Calculated properties

crystal	symmetry	case	experimental value	method	remark	result
BiSnSbTe4	R3m, #160	ultrathin sheet, 2-layer	-	rev-vdW-DF2	-	calculated bandgap energy 0.44 eV
cadmium silicon phosphide	-	thin film exposing the (11-20) face, thickness t ≈ 8 Å (ordered-cell indices), As substitution at the outermost P sites	-	GGA-PBEsol	-	EA 4.56 eV
Ge2SiN4	R3m, #160	O(i)^{×} defect, 28-atom supercell	-	optB88-vdW	-	calculated largest Eg near the Fermi energy 1.371 eV; calculated electronic gap between occupied and empty levels 1.371 eV
ScAlO3	R3c	(11-20) surface, 5.1 Å film	-	GGA-PBE	-	⟨dNN⟩ 1.875 Å; geometric slab thickness excluding atomic radii 4.180 Å; minimum distance between any two atoms 1.783 Å
ordered W0.5Mo0.5Te2	P21/m, #11	P(Te) defect (site 4 of 4), 3.12% P substitution	-	optB88-vdW	-	density of electronic states g(E) within roughly 0.4 eV on either side of the Fermi level 0.330 states/eV per atom
lithium bismuthide	-	thin film exposing the (0001) face, approx. thickness 8 Å, Na instead of the outermost Li	-	r²SCAN	-	EA 1.51 eV
MoCrC2	P63/mmc	neutral Mo-on-Cr antisite, 32-atom cell, from the pure elements	-	SevenNet-0 (machine-learned potential)	-	E_form -0.33 eV
graphite (carbon)	P63/mmc, #194	-	volume 8.82 Å³/atom (diffraction)	rVV10	-	atomic volume 8.9 Å³/atom
InGa2AsSb2	P3m1	Te substituting for Sb (next to 1 Ga and 3 In), 1 in 8	-	BLYP	doubtful: it includes the strain energy of another functional's geometry	substitution energy -0.46 eV
(10-10) wurtzite silicon carbide surface	-	slab thickness 5.3 Å, H-passivated	-	GGA-PBEsol	-	ionization potential (IP) 5.06 eV
Tl3Cl2I	P-6m2, #187	-	-	GGA-PBEsol	-	mh* (harmonic average over directions) 0.412 m_0
ordered Zr0.5Ti0.5Se0.5S2.5	Pm, #6	-	-	PBE+D3(BJ)	-	lattice parameter a 4.982 Å; length of lattice vector b 3.518 Å; c 8.968 Å; theoretical density 4.019 g/cm^3; ⟨dNN⟩ 2.341 Å; angle β between the conventional lattice vectors a and c 96.06 °
hcp yttrium	-	Y(i)^{×} defect, vs. pure elements, 36 atoms/cell	-	LDA	doubtful: it includes the strain energy of another functional's geometry	E_form 1.43 eV
Na4SiGeSO5	Cm, #8	-	-	PBEsol+D3(BJ)	-	conduction-band effective mass 0.43 m_0
GeSiP2	Cm	(010) surface, 5.2 Å film	-	BLYP	-	work function φ 4.76 eV
K2S	Fm-3m	(111) surface, 4.2 Å film	-	TPSS	-	calculated min. direct gap 2.234 eV
antifluorite lithium sulfide	-	-	-	PW91	-	calculated min. direct gap 4.180 eV
tetragonal perovskite VPbO3	-	N(O) defect (1-fold site), 1 of 18 replaced	-	r²SCAN	-	calculated electronic gap between occupied and empty levels 0.585 eV
(010) molybdenum diphosphide surface	Cmc21, #36	22.3 Å thick	-	GGA-PBE	-	work function φ 4.91 eV
AuPtBa2As2	P-6m2, #187	-	-	GGA-PBE	without LO-TO splitting	highest optical phonon frequency at Γ 166 cm^-1
MgCdS2	R3m	(11-20) surface, 8.1 Å film	-	HSEsol	-	EA 3.60 eV
(010) SnIn surface	C2/m, #12	10.2 Å thick	-	WC	-	density of electronic states g(E) within roughly 0.2 eV on either side of the Fermi level 0.508 states/eV per atom
HfSSe	-	ultrathin sheet	-	PW91	doubtful	EA 5.68 eV
BiSbTe3	C2/m, #12	ultrathin sheet, 2-layer	-	PBEsol+D3	-	calculated min. direct gap 0.511 eV